Computed values

Compound, Symmetry, System, Theory, Result, experiment
kesterite Cu2ZnGeS4, I-4, -, DD-RSH-CAM, theoretical band gap 2.37 eV, "band gap 1.85 eV (kesterite, direct)"
CdZnMg4O6, C2/m, -, r2SCAN meta-GGA, volume 10.0 Å³ per atom, -
AgCu3Rb2Fr2Te4, Cm, -, r²SCAN+rVV10, formation energy -0.67 eV per atom, -
GaZnTaGe, I-4m2, -, r2SCAN meta-GGA, resistivity at 300 K 42.9 μΩ cm, -
MgHg2Zn2Se5, I-4m2, -, optB88-vdW, theoretical smallest direct gap 0.147 eV, -
CuAgLi, Imm2, -, DFT-LDA, volume 13.3 Å³ per atom, -
Cd5Pt, Cmmm, -, HSE06 hybrid DFT, density of states within about 0.2 eV of the Fermi level 0.246 states/eV per atom, -
Mg2AuAg, Fm-3m, started as Fm-3m, EAM (force field), volume 19.4 Å³ per atom, -
Ni2PdRu, P4/mmm, -, DFT (PBEsol), density of states within about 0.2 eV of the Fermi level 1.720 states/eV per atom; mean Fermi velocity 2.612 10⁵ m/s; shear modulus (Hill average) 100.7 GPa; Young's modulus (Hill average) 266.3 GPa; elastic constant C11 345.8 GPa; elastic constant C12 194.8 GPa, -
aluminum(III) oxide (Al2O3), C2/m, -, DD-RSH-CAM+SOC, theoretical smallest direct gap 8.744 eV, Al2O3 (R-3c): band gap 8.8 eV
Nd2Ni2GeSi, P-6m2, -, PET-OMat-S (machine-learned potential), bulk modulus 91 GPa, -
CaTa2O6, P4/mmm, -, SOGGA, theoretical band gap 2.02 eV, CaTa2O6 (phase not stated): band gap 4.0 eV